K7CaY2B15O30 (R32): calculated and measured properties

Volume: calculated: r²SCAN 13.86 Å³/atom | lab: 13.71 Å³/atom (296 K, diffraction)